Computed values

Compound & Space group & Case & Method & Remark & Result & measured \\
\hline
AsSbSTe₂ & - & 2D form & r2SCAN+D3(BJ) & doubtful: the k-points may have missed a band edge, or a crossing of bands & E_vac − E_CBM 4.77 eV & - \\
Nb₂TaTiN₄ & P4/mmm & - & optB86b-vdW & - & formation energy from the elements -1.29 eV/atom & - \\
Pt₃Zn₃Si₂ & Pmmm & 8 GPa & PBEsol & - & unit-cell parameter a 3.937 Å; b 3.856 Å; cell length c 7.026 Å; ρ 13.04 g/cc; mean NN distance 2.594 Å; avg. NN distance at the Pt site (12 neighbors) 2.667 Å & - \\
Pd₂Si (dipalladium silicide) & P-62m & - & r2SCAN & - & density of electronic states g(E) within roughly 0.2 eV on either side of the Fermi level 0.220 states/eV per atom & - \\
Ba2HfTiO6 & P4/mmm & at 8 GPa & PBEsol & - & atomic volume 12.9 A^3/atom & - \\
LiAlSn2P4 & I-4 & at 1.5 GPa & PBE & - & unit-cell parameter a 5.657 Å; cell length c 11.44 Å; ρ 3.585 g/cc; mean NN distance 2.423 Å; minimum distance from Al to its nearest neighbors 2.385 Å; d_max from Al to its first coordination shell 2.385 Å & - \\
SiSI₂ & C2/m & - & rev-vdW-DF2 & doubtful & unit-cell parameter a 14.94 Å; cell length c 11.09 Å & - \\
Hf2SnPtS8 & P2/m & -1.6% uniaxial strain along [100] & PBE+D3(BJ) & - & unit-cell parameter a 6.134 Å; b 3.617 Å; cell length c 11.25 Å; ρ 6.167 g/cc; mean NN distance 2.471 Å; minimum distance from Hf to its nearest neighbors 2.514 Å & - \\
Ge2SSe & R-3m & - & optB88-vdW & - & softest optical mode frequency at q = 0 (negative if unstable) -110.7 cm-1 & - \\
ordered Ta₀.₅Nb₀.₅C & P4/mmm & - & PBEsol & - & atomic volume 11.0 A^3/atom & - \\
Al₆ZnPd & Pmmm & uniaxial strain ∥ [100]: -3% & PBEsol & - & density of electronic states g(E) within roughly 0.2 eV on either side of the Fermi level 0.324 states/eV per atom; ΔE vs. the undeformed cell 3.533 meV atom⁻¹; stress along the uniaxial loading direction (positive for tension) -3.344 GPa & - \\
CrN (chromium(III) nitride) & I4/mmm & - & PET-OMat-S (machine-learned potential) & - & arithmetic mean of the Voigt and Reuss shear moduli 135.2 GPa; E_VRH 330.2 GPa; ν_VRH 0.221; speed of sound (longitudinal, polycrystalline) 7.785 km/s; speed of sound (shear waves, polycrystal) 4.657 km/s; Debye temperature from elastic constants 743.4 K & CrN (B1-NaCl, Fm-3m): Young's modulus = 400 GPa; CrN (Fm-3m): Poisson's ratio = 0.22 (film) \\